Simulation summary

PBEsol gives tetragonal GaInCu2Te4 (#82) (-1.5% uniaxial strain along [001]) a volume of 28.0 A^3/atom.
PBEsol gives alpha-titanium (#194) a bulk resistivity × MFP, basal plane of 12.23 10⁻¹⁶ Ω m² and a bulk resistivity × MFP, c direction of 9.691 10⁻¹⁶ Ω m².
PBE gives orthorhombic Ni3Pt3CoMn (#25) a formation energy per atom of -0.16 eV atom⁻¹.
rSCAN gives TaNb3N4 (P-6m2) (+0.5% biaxial strain in the (10-10) plane) a density of electronic states g(E) within roughly 0.2 eV on either side of the Fermi level of 0.173 states/eV per atom.
PBE gives trigonal ZnCd2S2Se (#156) a computed smallest direct gap of 0.607 eV.
PBE predicts that rhombohedral Si2CGe (#160) (+1.5% uniaxial strain along [11-20]) has a volume of 15.5 A^3/atom.
PBEsol predicts that orthorhombic Mn2MgSe3 (#63) (-1.5% biaxial strain in the (001) plane) has a computed band gap of 0.60 eV.
PBEsol gives wurtzite zinc(II) sulfide (#186) (+2.25% uniaxial strain along [0001]) (remark: without LO-TO splitting) a highest optical phonon frequency at Γ of 325 1/cm. In the lab, unstrained ZnS (F-43m) shows a highest zone-centre phonon of 276.9 cm⁻¹ (inelastic neutron scattering at room temperature).